First-principles data

Li2LaScCd2Sb2As2 in P-3m1, temperature: 300, bands: hse06, doping: 20 by Boltzmann transport at a constant relaxation time (r2SCAN's bands fitted to HSE06's, with spin-orbit coupling) → S (p-type, 10²⁰ cm⁻³, 300 K, constant τ) 26 μV K⁻¹, hole conductivity effective mass m*c (p = 10²⁰ cm⁻³, T = 300 K) 0.27 m₀, complexity factor (p-type, 10²⁰ carriers/cm³, 300 K) 0.6, power factor S²σ at optimal hole doping at 300 K for a relaxation time of 10 fs 2.7 μW/(cm K²), doping-optimized p-type power factor along the most favorable axis at 300 K for a 10 fs scattering time 5.0 μW/(cm K²), peak σS² along the most favourable axis relative to σS² along the least favourable axis at equal p-type doping (300 K) 8.2
Pb₂ThZrO₆ in Pmma by DFT-HSE06 → theoretical band gap 3.5 eV
VCr₂MnAl in R3m by DFT-r2SCAN → volumetric mass density 5.95 g cm⁻³, energy relative to the most stable decomposition products 1 meV/atom, E_coh 3.92 eV atom⁻¹
NbF4 in I4/mmm by r2SCAN+rVV10 → net magnetic moment μ 0.0 μ_B/atom
Ca4CdO5 in I4/m by r2SCAN, without spin-orbit coupling, over all directions → electron effective mass 0.43 m₀
Y₂NBrF in P-3m1 by rev-vdW-DF2 → cell volume per atom 18 A^3/atom
Cs2Zn2As2Cl in I4/mmm, (001) surface by DFT-r2SCAN → γ_surf 0.3 J m-2
Ga4Ge3O12 in C2/m, temperature: 300 by DFT-r2SCAN → maximum directional lattice thermal conductivity at 300 K from the Boltzmann transport equation with r2SCAN 25.68 W/m·K, average lattice thermal conductivity κL at 300 K without isotope scattering (Boltzmann transport equation, r2SCAN) 16.37 W/m·K, r2SCAN BTE 4ph share of heat-carrying phonon scattering at T = 300 K 3.6 %, mean free path above which phonons carry half of the heat at 300 K (Boltzmann transport, r²SCAN) 62.7 nm, lattice thermal conductivity along the a axis at 300 K from the Boltzmann transport equation with r2SCAN 12.20 W/m·K, lattice thermal conductivity along the b axis at 300 K (BTE, r2SCAN) 25.68 W/m·K
Zn2AsI in Pna21 by DFT-r2SCAN → volumetric mass density 5.05 g cm⁻³, energy relative to the most stable decomposition products -2 meV/atom, E_coh 2.18 eV atom⁻¹
GdAu₃O₆ in P-3m1, gap: HSE06, wavelength: 589, thickness: 500 by r2SCAN with independent particles and HSE06's gap, at long wavelengths → n(0) (IPA) 2.33, Δn(ω→0) in the IPA 0.340
Zn₂Ni₁₁O₁₃ in Immm by r2SCAN+U (remark: without scattering by spins) → orientation-averaged κph at 300 K with all elements monoisotopic (Boltzmann transport, r2SCAN with a Hubbard U correction) 23.93 W/m·K
Cr2IrB6 in Cmcm by DFT-r2SCAN → elastic shear modulus 250 GPa, elastic modulus 587 GPa
MgZrTc4 in P63mc by DFT-r2SCAN → elastic shear modulus 49 GPa, elastic modulus 136 GPa
V2RhIr in Amm2 by DFT-r2SCAN → cell volume per atom 14 A^3/atom
Ag3ZrTeI5 in Cm by r2SCAN+rVV10 → B0 18 GPa
Y₅GeS₄ in I4/m by DFT-PBEsol → elastic shear modulus 56 GPa, elastic modulus 139 GPa
K₂MgHgCdTe₄ in I222 by r2SCAN+rVV10 → cell volume per atom 34 A^3/atom
SrLaAlHfO₆ in R3 by DFT-HSE06 → theoretical minimum direct band gap 6.24 eV, theoretical fundamental gap including spin–orbit effects 6.08 eV
C₁₄H₃F₄ in P-6 by DFT-r2SCAN → ΔEf -0.5 eV atom⁻¹
Ba₂AlNbO₆ in Fm-3m, temperature: 300, mass of: Ba, mass: 87.6 by Boltzmann equation in r2SCAN, with Ba's mass set to 87.6 → wave-like tunneling fraction of the lattice thermal conductivity at 300 K from the Boltzmann transport equation in r2SCAN with the mass of one element altered 5.88 %, four-phonon contribution to the total scattering rate of heat-carrying phonons at 300 K with one element's mass modified (BTE, r2SCAN) 4.7 %, mean free path above which phonons carry half of the heat at 300 K (Boltzmann transport equation, r²SCAN, altered mass for one element) 34.0 nm, κL along a at 300 K (BTE, r2SCAN, one element's mass modified) 9.00 W/m·K, b-direction κph at 300 K from the Peierls–Boltzmann equation at the r²SCAN level, with one element assigned a different atomic mass 9.00 W/m·K, c-axis lattice thermal conductivity at 300 K from the Boltzmann transport equation in r2SCAN with the atomic mass of one element altered 9.00 W/m·K
Mg₂Ti₃O₈ in Pmn2₁ by r2SCANh → theoretical minimum direct band gap 4.37 eV, volumetric mass density 3.79 g cm⁻³, energy relative to the most stable decomposition products 35 meV/atom
SbOF in P2₁/c by r2SCAN+rVV10 → B0 32 GPa
ZnAs₂ in P2₁/c by r2SCAN+rVV10 → cell volume per atom 23 A^3/atom [measured: volume 23.29 Å³/atom (diffraction)]
Ba₂PbSbO₆ in R-3 by r2SCAN, from the optical spectrum → plasma frequency of the Drude term 2.83 eV
ordered In₀.₅Ga₀.₅HfNCl in P-3, wavelength: 633, thickness: 10 by r2SCAN+rVV10 → smallest eigenvalue of the plasma frequency tensor 0.03 eV, ratio of the two largest principal plasma energies (smaller/larger) 1, width of the transparency window above the lowest plasmon 0.52 eV, reflectance at 633 nm 72 %, negative of the ratio of the real to the imaginary part of the permittivity at 633 nm 0.44, perceptual lightness L* 86
Fe2MnGa in Fm-3m, (210) surface by DFT-r2SCAN → γ_surf 1.8 J m-2
NaLi7Mg4Cd4Bi8 in Cm by r2SCAN+rVV10 with the gap of HSE06, with independent particles → extinction coefficient k of the film at 365 nm 2.64, n_film(365 nm) 3.83
SbAsO₄ in P2₁/m by G0W0@r2SCAN, before the exciton → theoretical Eg (G0W0, no excitonic correction) 5.66 eV
Cs₆MgTl₆Sn₆ in R-3 by DFT-r2SCAN → net magnetic moment μ 0.0 μ_B/atom
Y₄GaSe₃ in I4/mmm, (100)-oriented surface by DFT-r2SCAN → work function 3.1 eV
TiAl₉ in Cmmm by DFT-r2SCAN → cell volume per atom 16 A^3/atom
2H delafossite AuAlO₂, carriers: holes by PBEsol, with HSE06's band energies → percentage of hole resistivity due to acoustic phonon scattering (rounded to the nearest 5%) 20 %, hole DOS effective mass from the HSE06 band structure 4.39 m₀